DFT results

| Crystal | Space group | Case | Functional | Remark | Result | experiment |
|---|---|---|---|---|---|---|
| ordered In0.75Ga0.25P0.75Sb0.25 | Pmm2 | - | PET-MAD-S 1.6 (machine-learned potential) | without LO-TO splitting | highest zone-center phonon frequency 332 cm-1 | - |
| ScNbSe4 | P-6m2 | +2.4% biaxial strain in the (0001) plane, other dimensions held | LDA | - | density of states within about 0.2 eV of the Fermi level 1.155 states/eV per atom | - |
| Föppl-structure LiO | - | +1.5% biaxial strain in the (0001) plane, other dimensions held | LDA | - | mean electronic relative permittivity 3.189; long-wavelength refractive index (mean over directions) 1.786; birefringence (extraordinary less ordinary index) 0.320 | - |
| LiNbO2S | Cc | - | r²SCAN | doubtful: it includes the strain energy of another functional's geometry | formation energy -2.05 eV/atom | - |
| B4 ZnO | - | at 20 GPa | PET-OMAD-S (machine-learned potential) | - | volume 10.6 Å³/atom | ZnO (P63mc) at ambient pressure: volume = 11.90 Å³/atom (298 K, diffraction) |
| ZrTaNb2N4 | P3m1 | - | PET-MAD-S 1.6 (machine-learned potential) | - | formation energy -1.48 eV/atom | - |
| KScTi2O6 | P4/mmm | - | LDA | doubtful | mean electron effective mass 0.51 m_e | - |
| Hf2TiRuN4 | Pmmm | - | PET-OMat-S (machine-learned potential) | - | bulk modulus 251 GPa | - |